DFT results

Task: estimate the SCAN result for MnFePt2 (P4/mmm) (on the lattice of MnFeNi2).
Answer: density of states within about 0.2 eV of the Fermi energy 0.607 states/eV per atom, ⟨v_F⟩ 5.022 10⁵ m/s, spin polarization near the Fermi level 0.20 % and highest spin moment of any atom 3.582 μB

Task: estimate the PBE result for CuPt-ordered In2PAs.
Answer: average volume per atom 27.9 Å^3/atom

Task: estimate the LDA result for In2Ga2P3As (Pmm2, No. 25).
Answer: average volume per atom 23.0 Å^3/atom

Task: estimate the SevenNet-0 (machine-learned potential) result for SnSi3O8 (C2, No. 5).
Answer: bulk modulus B_0 12 GPa

Task: estimate the PBE result for RuCoPdNi (Pmmm, No. 47).
Answer: average volume per atom 13.0 Å^3/atom

Task: estimate the PBE result for Sc2AlIn3N6 (P1) (-1.5% biaxial strain in the (010) plane).
Answer: total energy per atom referenced to zero strain 4.246 meV per atom and mean biaxial stress (tension positive) -2.985 GPa

Q: What does revPBE give for PtAu (P4/mmm, No. 123) ((110) plane strained biaxially by -1%)?
A: The average volume per atom is 17.0 Å^3/atom.

Q: What does rSCAN give for Ta6AlSb (Pm-3, No. 200)?
A: The average volume per atom is 17.9 Å^3/atom.

Q: What does rev-vdW-DF2 give for WMo3S4Se4 (Pm) (-2% biaxial strain in the (001) plane)?
A: The calculated minimum direct band gap is 0.984 eV.

Q: What does PBE+D3(BJ) give for NbW2MoSe8 (P3m1, No. 156)?
A: The average volume per atom is 20.1 Å^3/atom.

Q: What does PBEsol give for Ir2PtPdSi4 (Pm) (+1.6% biaxial strain in the (001) plane)?
A: The average volume per atom is 14.7 Å^3/atom.

Task: estimate the PBEsol result for ScAlP2 (P4/mmm).
Answer: density of states within about 0.2 eV of the Fermi energy 0.178 states/eV per atom, ⟨v_F⟩ 6.046 10⁵ m/s, isotropic shear modulus μ (Hill approximation) 56.94 GPa, E_VRH 143.8 GPa, second-order elastic constant C11 193.1 GPa and second-order elastic constant C12 73.44 GPa

Task: estimate the PBEsol result for GeZr2O6 (I4/mmm, No. 139).
Answer: ρ 6.256 g/cm^3, ⟨d_NN⟩ 2.148 Å, unit cell dimension a 3.527 Å, c 14.98 Å and average Ge-site bond length (8 nearest neighbors) 2.127 Å

Task: estimate the PBEsol result for TiCrO4 (Pmn21) (+1.5% shear strain between [010] and [001]).
Answer: ⟨d_NN⟩ 1.880 Å, shortest O nearest-neighbour distance 1.829 Å and largest O–ligand distance in the first coordination shell 2.019 Å

Task: estimate the PBEsol result for Ba2VNbO6 (P4/mmm, No. 123) (+0.75% [001] uniaxial strain).
Answer: average volume per atom 13.0 Å^3/atom

Task: estimate the PBE result for tantalum pentoxide (Pmm2, No. 25) (+1.6% [010] uniaxial strain).
Answer: average volume per atom 12.9 Å^3/atom
Measurements on unstrained Ta2O5 (Pmmm) find a volume of 12.73 Å³/atom (diffraction).

Task: estimate the MS2 result for V10Ge3Si3 (P-62m) (remark: doubtful: it includes the strain energy of another functional's geometry).
Answer: formation energy per atom -0.45 eV atom⁻¹

Task: estimate the MACE-MPA-0 (machine-learned potential) result for beryllium oxide (Fm-3m, No. 225).
Answer: formation energy per atom -2.39 eV atom⁻¹
In experiments on BeO (P63mc), the formation enthalpy is -611 kJ/mol (from combustion enthalpy of the element).

Task: estimate the PBE result for LaSn2Pb (P4/mmm).
Answer: average volume per atom 28.9 Å^3/atom

Task: estimate the PET-OMat-S (machine-learned potential) result for NaAsSeTe (P3m1, No. 156).
Answer: formation energy per atom -0.25 eV atom⁻¹

Q: What does MACE-MPA-0 (machine-learned potential) give for PbSrHf2O6 (Fm-3m, No. 225)?
A: The formation energy per atom is -3.12 eV atom⁻¹.

Q: What does PBEsol give for Ag3CuAu2Sn2 (Pm, No. 6)?
A: The formation energy per atom is -0.06 eV atom⁻¹.

Task: estimate the PBEsol result for ScAl3O6 (R3).
Answer: isotropic shear modulus μ (Hill approximation) 120.0 GPa, E_VRH 304.4 GPa, second-order elastic constant C11 411.5 GPa, second-order elastic constant C12 172.0 GPa and second-order elastic constant C13 115.9 GPa

Q: What does PET-OMat-S (machine-learned potential) give for Mg2CdZn3O6 (R3, No. 146) (remark: without LO-TO splitting)?
A: The highest Γ-point phonon frequency is 562 cm⁻¹.